DFT results

Calculations on Ga3AlBP5 [R3m] (-0.75% uniaxial strain along [11-20]) with r²SCAN yield a calculated direct band gap of 1.010 eV.
With GGA-PBEsol, we obtain for CaSnSi2O7 [C2] a calculated direct band gap of 3.522 eV.
With optB86b-vdW, we obtain for Ag2Cu2TiS4 [I-42m] a calculated direct band gap of 1.728 eV.
With HSE, we obtain for β-carborundum ((111) plane strained biaxially by +4.5%) a calculated direct band gap of 5.240 eV. In experiments on unstrained SiC (3C, F-43m), the smallest direct gap is 6.0 eV (298 K).
Calculations on zinc-blende BP [F-43m] (+2% uniaxial strain along [110], other dimensions held) with HSE yield a calculated direct band gap of 4.135 eV, a strain-induced change in total energy of 5.769 meV atom⁻¹ and an axial stress under uniaxial loading (tensile positive) of 7.995 GPa. In experiments on BP (F-43m), the smallest direct gap is 4.25 eV (film, photo- and electroreflectance).
Calculations on ordered RbAuSe0.5Te0.25S0.25 [Imm2] (at 6 gigapascals) with GGA-PBEsol yield a calculated direct band gap of 2.023 eV.
With sX-LDA, we obtain for MgCd2P2 [P-3m1] a calculated direct band gap of 0.783 eV.
Calculations on ordered Cd0.5Hg0.5Se0.25S0.5Te0.25 [Pm] with r²SCAN (remark: doubtful: the gap is so narrow that the bands may be crossed or inverted) yield a calculated direct band gap of 0.102 eV.
Calculations on RbCsIn2Se4 [P-6m2] (on the lattice of RbCsSc2Se4) with TM yield a calculated direct band gap of 1.678 eV.
Calculations on ordered Ga0.5Al0.25In0.25P [Amm2] with r2SCANh yield a calculated direct band gap of 2.222 eV.
Calculations on LaAuSn [F-43m] with r²SCAN yield a calculated direct band gap of 0.357 eV.
With r²SCAN, we obtain for BeZnSTe [R3m] (-0.8% uniaxial strain along [0001]) a calculated direct band gap of 1.475 eV.
With HISS, we obtain for Ba3NP [P6_3/mmc] a calculated direct band gap of 1.824 eV and a hole conductivity effective mass (directional harmonic mean) of 0.332 m_e.
With HISS+SOC, we obtain for LaGaSe2 [P2_1] (at 4 gigapascals) a calculated direct band gap of 1.518 eV.
With rev-vdW-DF2, we obtain for RbSrCaO6I [R3] a calculated direct band gap of 1.793 eV.
Calculations on Ba2TiSnO6 [Fm-3m] (at 1.5 gigapascals) with WC yield a calculated direct band gap of 3.026 eV.
Calculations on beryllium monoxide [Pm-3n] (at 10 gigapascals) with r2SCAN+D4 yield a calculated direct band gap of 5.976 eV. Experiment gives BeO (P63mc) at ambient pressure a band gap of 10.6 eV.
Calculations on Zr2Sn3S4Se6 [P3m1] with rev-vdW-DF2 yield a calculated direct band gap of 0.662 eV.
Calculations on Zn3Se2Te [Imm2] with GGA-PBEsol yield a calculated direct band gap of 0.991 eV.
With r2SCAN+SOC, we obtain for In3Al4P4As3 [R3m] (in the unit cell of In3Ga4P4As3) a calculated direct band gap of 1.312 eV.
With revPBE0, we obtain for MgAgAs-type TiPtGe (uniaxially strained by +2% along [111]) a calculated direct band gap of 3.171 eV.
With r²SCAN, we obtain for GaAlN2 [I-42d] (+1.6% biaxial strain in the (100) plane) a calculated direct band gap of 3.263 eV.
With HSE, we obtain for MgSn2S2Se [I4/mmm] a calculated direct band gap of 1.118 eV and a median optical transition energy of 3.693 eV.
With HSE, we obtain for Mg2SnGeO6 [C2/m] a calculated direct band gap of 4.217 eV.